Simulation summary

SnTeSe (Cm)
functional: PBEsol
electronic DOS in a window of about ±0.4 eV centered on the Fermi energy: 0.416 states/eV per atom

CaPtF6 (R-3)
functional: PET-OMAD-S (machine-learned potential)
mean atomic volume: 15.3 Å³/atom
measured: volume 14.64 Å³/atom (diffraction)

FeMnO6Pb2 (P4/mmm, no. 123)
functional: PET-OMat-S (machine-learned potential)
bulk elastic modulus: 130 GPa

Ag2BiCo (Fm-3m, no. 225)
functional: MACE-MPA-0 (machine-learned potential)
formation energy from the elements: 0.50 eV/atom

GeSiW (Cm, no. 8), -1.2% strain applied along the [100] axis
functional: PBEsol
a-axis lattice constant: 12.06 Å
b-axis length: 4.618 Å
lattice constant c: 4.624 Å
theoretical density: 11.21 g/cc
average distance from each atom to its closest neighbor: 2.604 Å
minimum first-shell distance around Ge: 2.616 Å

Ba2F2GaO4Sc (I4/mmm, no. 139), biaxially strained by +1% in the (110) plane
functional: PBEsol
average electron effective mass: 0.48 m_e

GaAl5P3As3 (P3m1), +2% biaxial strain in the (0001) plane
functional: PBEsol
remark: doubtful
total (electronic + ionic) dielectric constant: 11.8

Al2InLa2Sb (Imm2, no. 44), biaxially strained by -2% in the (001) plane
functional: r²SCAN
E_strain: 7.752 meV/atom
average in-plane stress (tensile positive): -2.261 GPa

MoSe4Sn (P2/m, no. 10)
functional: r²SCAN
remark: doubtful: it includes the strain energy of another functional's geometry
formation energy from the elements: -0.37 eV/atom

AsGaInP (Pmm2, no. 25)
functional: PBEsol
formation energy from the elements: -0.25 eV/atom

GeO3Sr (R32, no. 155), at p = 5 GPa
functional: PBE
remark: without LO-TO splitting
top zone-centre optical mode: 749 cm-1

AgF12Li3Mn2 (P-3, no. 147)
functional: PBE+U
formation energy from the elements: -2.67 eV/atom

Ge7Sn (Cm)
functional: PBEsol
mean atomic volume: 24.2 Å³/atom

AlO3Sc (R3, no. 146), R3-ordered, unlike-pair fraction 50%
functional: PBEsol
formation energy from the elements: -3.32 eV/atom

Bi2FeO6Ru (R3, no. 146), biaxially strained by +2% in the (0001) plane
functional: r²SCAN
remark: doubtful: the average over energy may be far from the value at the Fermi level itself, and can even change the other way
electronic DOS in a window of about ±0.2 eV centered on the Fermi energy: 0.591 states/eV per atom

B4Fe7Mn (Cmm2, no. 35)
functional: PBEsol
net spin moment: 0.98 Bohr magnetons per atom